Simulation summary

When MoTeSe [P6₃mc, no. 186] is calculated with DD-r²SCANH with spin-orbit coupling, the calculated electronic band gap is 1.09 eV.

When Tl₄ZrTi₂O₈ [C2/m, no. 12] is calculated with r²SCANh, the calculated electronic band gap is 3.11 eV.

In experiments on GeTe (amorphous), the optical gap is 0.7 eV (298 K, Tauc gap). When cubic GeTe [Fm3̄m, no. 225] is calculated with HSE06 hybrid DFT, the calculated electronic band gap is 0.42 eV.

When Ca3Sc2Ta2Mo3O20 [C2/c] is calculated with HSE06 hybrid DFT, the calculated electronic band gap is 4.65 eV.

When SnO2 (P42/mnm) is measured, the band gap is 3.5 eV (rutile). We ran HSE06 hybrid DFT on cassiterite (SnO₂) and found that its calculated electronic band gap is 2.84 eV.

When CsNaCaI3Br [Pmc21] is calculated with DD-RSH-CAM with spin-orbit coupling, the calculated electronic band gap is 6.03 eV.

We ran HSEsol on KScSiS4 [C2/m] and found that its calculated electronic band gap is 3.01 eV.

We ran HSE06 hybrid DFT on GaSiAsSe [R3m, no. 160] and found that its calculated electronic band gap is 1.27 eV.

We ran r2SCAN meta-GGA on MgAl₂SiN₄ [Pmn2₁, no. 31] and found that its calculated electronic band gap is 4.89 eV.

When Ni₂Co₃O₉ [P1̄, no. 2] is calculated with r2SCAN meta-GGA, the calculated electronic band gap is 0.00 eV.

We ran r2SCAN meta-GGA on MgCd₂ZnO₄ [Imma, no. 74] and found that its calculated electronic band gap is 0.99 eV.

When ZrPtGe [F4̄3m, no. 216] is calculated with TASK, the calculated electronic band gap is 1.54 eV.

We ran B3LYP on SnBrF [Pnma] and found that its calculated electronic band gap is 5.15 eV.

When KInSb3P [P21/m] is calculated with HSE06 hybrid DFT, the calculated electronic band gap is 0.95 eV.

Experiment gives CuNiO2 (phase not stated) a band gap of 2.4 eV (sol-gel film, grain size 115 nm). When CuNiO₂ [I4₁/amd, no. 141] is calculated with HSEsol, the calculated electronic band gap is 2.89 eV.

In the lab, MgSb2O6 (P42/mnm) shows an optical gap of 4.3 eV (powder, optical). When MgSb₂O₆ [P4₂/mnm, no. 136] is calculated with HSE06 hybrid DFT, the calculated electronic band gap is 3.20 eV.